crystal & symmetry & system & functional & remark & result & measured \\
\hline
M-Nb$_{2}$O$_{5}$ & I4/mmm, no. 139 & uniaxial strain ε = -1% along [110] & DFT-PBEsol & - & calculated minimum direct energy gap 1.797 eV & unstrained Nb2O5 (orthorhombic T-phase, Pbam): band gap 3.42 eV (powder, UV-vis spectroscopy) \\
C12H8AgN5O3 & C2 & P = 3 GPa & HSE06+D3 & - & volume per atom 10 Å^3/atom & C12H8AgN5O3 (C2) at ambient pressure: volume 11.46 Å³/atom (293 K, diffraction) \\
HgAlInS$_{2}$Te$_{2}$ & C2, no. 5 & - & DFT-PBEsol & - & formation energy -0.5 eV atom⁻¹ & - \\
TaNb2WS8 & Imm2 & - & DFT (LDA) & doubtful: it includes the strain energy of another functional's geometry & formation energy -1.2 eV atom⁻¹ & - \\
SiO2 & Fd-3m & - & DFT (LDA) & - & energy relative to the P41212 phase 17.09 meV atom⁻¹ & - \\
Ti$_{3}$Ni$_{4}$Ge$_{4}$ & Immm, no. 71 & at 6 GPa & DFT-PBEsol & - & volume per atom 13 Å^3/atom & - \\
CoNi2Ga & P4/mmm & - & SevenNet-l3i5 (machine-learned potential) & - & lowest optical-branch frequency at the BZ center (negative for an imaginary mode) 144.2 cm⁻¹ & - \\
BaYLiSe$_{3}$ & Cmcm, no. 63 & - & DFT-PBEsol & - & hole effective mass (harmonic mean over directions) 0.482 m0 & - \\
C2H12Ga2N2 & P21/c & - & DSH & - & calculated band gap 7.8 eV & - \\
CuIn$_{4}$ScO$_{8}$ & F$\bar{4}$3m, no. 216 & - & DFT-r2SCAN & - & formation energy -1.9 eV atom⁻¹ & - \\
EuHg & Pm$\bar{3}$m, no. 221 & relaxed from Pnma & mBEEF & doubtful: it includes the strain energy of another functional's geometry & formation energy -0.6 eV atom⁻¹ & - \\
HfMnGaC & P$\bar{6}$m2, no. 187 & - & TM & - & net spin moment 0.4 μB/atom & - \\
cubic LaTiO$_{3}$ & Pm$\bar{3}$m, no. 221 & at 16 GPa & DFT-PBEsol & - & volume per atom 11 Å^3/atom & LaTiO3 (Pm-3m) at ambient pressure: volume 12.05 Å³/atom (diffraction) \\
Cr$_{5}$Ir & P4/mmm, no. 123 & (001)-plane biaxial strain: +3%, cell clamped out of plane & DFT-PBEsol & doubtful & N(E) within ~0.2 eV of E$_{F}$ 0.919 states/eV per atom; DOS spin polarization near E$_{F}$ 30.66 %; highest spin moment of any atom 1.300 μB; E$_{MCA}$ (positive: easy axis, negative: easy plane) -0.170 meV atom⁻¹; magnetocrystalline anisotropy energy density (positive for an easy axis) -2.201 MJ/m³; element-resolved orbital moment for the most magnetic element 0.005 μB & - \\
Ti3NiS6 & R-3 & +3% uniaxial strain along [1-100] & DFT-r2SCAN & - & ⟨ε$_{⊥}$⟩ -0.622 % & - \\
NiMn & P4/mmm, no. 123 & - & DFT (LDA) & - & N(E) within ~0.4 eV of E$_{F}$ 1.218 states/eV per atom; highest spin moment of any atom 2.141 μB & - \\